Computed values

At the r2SCAN level, InScO3 [P3m1] shows an electron effective mass of 0.32 m₀.

At the r2SCAN level, HfZrSiTa [Pm] shows a Ta-site bond length averaged over the 9 nearest neighbours of 3.044 Å.

According to r2SCAN, sphalerite-type CdTe has a mean atomic volume of 35.3 Å³ per atom. As measured, it has a volume of 34.01 Å³/atom (diffraction).

At the r2SCAN level, ZrVN2 [R-3m] (4 GPa) shows a computed E_g of 0.00 eV.

According to PBEsol, Ga6AlN3As4 [R3m] (biaxial ε_∥ = -1%, (0001) plane) has a mean atomic volume of 17.3 Å³ per atom.

At the PET-OMAD-S (machine-learned potential) level, ZrTa3Si4 [Pmm2] shows a minimum optical phonon frequency ω_min at the Γ point (imaginary modes negative) of 22.03 cm^-1.

At the GFN1-xTB (tight binding) level, B3N2P [Cm] shows an electron effective mass of 0.72 m₀.

At the GFN1-xTB (tight binding) level, MoW3S8 [Imm2] shows a mean atomic volume of 17.2 Å³ per atom.

At the PBE+D3(BJ) level, ZnPb3O4 [P4mm] (uniaxial ε_[100] = +1%, ε_⊥ = 0) (remark: without LO-TO splitting) shows a highest optical phonon frequency at Γ of 471 cm^-1.

According to r2SCAN, Mg4GeSiO8 [P3m1] has an electron effective mass of 0.44 m₀.

According to LDA, ordered Mg0.5Zn0.5Cl2 [C2/m] (biaxial ε_∥ = +1.6%, (100) plane) has a computed E_g of 3.99 eV.

At the PBEsol level, In4Ga2PAs5 [C2] (biaxial ε_∥ = +1.5%, (001) plane) shows a maximum distance from As to its first-shell neighbors of 2.635 Å and an ε_zz (z normal to the (001) plane) of -1.620 %.